{"compound": "claudetite (arsenious oxide)", "space_group": "P21/c", "method": "rev-vdW-DF2", "volume [Å³ per atom]": 15.9, "experimental value": "volume = 15.30 Å³/atom (diffraction)"}
{"compound": "AgBiP2S6", "space_group": "P-1", "method": "SCAN", "volume [Å³ per atom]": 22.8, "experimental value": "volume = 21.67 Å³/atom (293 K, diffraction)"}
{"compound": "CsCuZrS3", "space_group": "Cmcm", "method": "BEEF-vdW", "volume [Å³ per atom]": 24.8}
{"compound": "perovskite YTiO3", "space_group": "Pnma", "method": "revPBE", "volume [Å³ per atom]": 11.9, "experimental value": "volume = 11.47 Å³/atom (127 K, diffraction)"}
{"compound": "PtHg2", "space_group": "P4/mmm", "method": "B3LYP", "volume [Å³ per atom]": 24.0, "experimental value": "volume = 21.33 Å³/atom (diffraction)"}
{"compound": "orthorhombic gadolinium orthoaluminate", "method": "PBE+D3", "volume [Å³ per atom]": 10.4, "experimental value": "volume = 10.38 Å³/atom (295 K, diffraction)"}
{"compound": "A15 trichromium silicide", "method": "PET-OMATPES (a learned potential that was trained on r2SCAN), at its own relaxed structure and not DFT's", "volume [Å³ per atom]": 11.3, "experimental value": "volume = 11.81 Å³/atom (diffraction)"}
{"compound": "filled skutterudite CeFe4P12", "space_group": "Im-3", "method": "revPBE+D3", "volume [Å³ per atom]": 13.1}